formula, symmetry, case, method, remark, result, experimental value
Co₂GdGe, Pnma, -, PBE+U, -, magnetic moment 1.44 μB per atom, -
Rh₃Fe₃AsP₂, Pm, uniaxial strain ∥ [010]: +2.25%, GGA-PBE, -, longest distance from As to its first shell of neighbours 2.578 Å; mean transverse strain -0.966 %, -
Ga₂InYN₄, P2/m, lattice parameters set to YInAl₂N₄ values, HSE06@PBE, -, theoretical band gap 1.67 eV, -
YSc4GaN6, Cm, -, r²SCAN, -, electron effective mass 0.28 electron masses, -
Ge3Si, P3m1, -2.25% biaxial strain in the (0001) plane, GFN1-xTB (tight binding), -, volume 22.9 Å³ per atom, -
AlGa₂SbAs₂, Cm, ε_biax = -2% in the (001) plane, PET-MAD-S 1.6 (machine-learned potential), -, "energy relative to the unstrained cell 7.419 meV/atom; mean in-plane stress, positive in tension -2.412 GPa", -
cubic perovskite ScLaO₃, -, -, GW (G0W0 from PBE), -, theoretical band gap 3.83 eV, ScLaO3 (Pnma): band gap = 6.0 eV (onset of optical conductivity)
NiCoFe, Imm2, -, MACE-MPA-0 (machine-learned potential), -, volume 11.3 Å³ per atom, -
Cd₂BeSe₂Te, P3m1, -, GGA-PBE, -, elastic constant C13 31.35 GPa; elastic constant C33 95.63 GPa; elastic constant C44 16.43 GPa; Poisson's ratio (Hill average) 0.322; longitudinal speed of sound in a polycrystal 3.734 km/s; transverse speed of sound in a polycrystal 1.913 km/s, -
Mn₄MgO₈, R-3m, -, LDA, -, magnetic moment 0.77 μB per atom, -
Zn₂HgCd₃Te₆, P3m1, P = 3 GPa, SCAN, -, theoretical band gap 0.57 eV, -
PtAu, R-3m, -, GGA-PBEsol, -, volume 16.0 Å³ per atom, -
Ti₂HfSiO₈, Pmmm, P = 7.5 GPa, mBJ, -, electron effective mass 1.15 electron masses, -
ordered Ta₀.₅Nb₀.₅Cr₂, F-43m, -, GGA-PBEsol, -, lattice constant a 6.859 Å; density 9.917 g/cm³; mean distance to the nearest neighbour 2.565 Å, -
wurtzite GaN, P63mc, +1.2% biaxial strain in the (11-20) plane, GGA-PBEsol, -, theoretical band gap 1.69 eV, "unstrained GaN (2H, P63mc): band gap = 3.39 eV (300 K)"
Mo₂W, I4/mmm, -, GGA-PBEsol, -, density of states within about 0.2 eV of the Fermi level 0.580 states/eV per atom, -
LiNaSe, F-43m, "-2.25% (001) biaxial strain, out-of-plane dimension fixed", LDA, -, electron effective mass 0.25 electron masses, -
CuGeAlAs2, Pmmm, -, GGA-PBE, -, density 5.100 g/cm³; mean distance to the nearest neighbour 2.590 Å; lattice constant a 3.664 Å; lattice constant b 3.798 Å; lattice constant c 7.324 Å; mean distance from the Ge site to its 8 nearest neighbours 2.656 Å, -
CuAgS, Cmcm, P = 10 GPa, GGA-PBEsol, -, volume 14.1 Å³ per atom, CuAgS (Cmcm) at ambient pressure: volume = 18.00 Å³/atom (diffraction)
MoTaAs₂I₂, Cm, uniaxial strain ∥ [010]: +1%, PBE+D3(BJ), -, volume 22.5 Å³ per atom, -
Ti₃SrBa₂O₉, P4/mmm, uniaxial strain ∥ [100]: -3%, GGA-PBEsol, doubtful, hole mass (harmonic mean over directions) 1.173 m_e, -
LiBr2F, P4/mmm, -, GGA-PBEsol, doubtful: the cell is unstable against strain in DFT, elastic constant C11 67.83 GPa; elastic constant C12 -9.83 GPa; elastic constant C13 9.42 GPa; elastic constant C33 110.7 GPa; elastic constant C44 -10.72 GPa, -
FeTbEr₂, Pnma, -, GGA-PBE, -, volume 24.9 Å³ per atom, -
ordered RuGe₀.₇₅Si₀.₂₅, R3, -, PET-OMat-S (machine-learned potential), -, lowest optical phonon at the zone centre (negative if imaginary) 114.4 cm⁻¹, -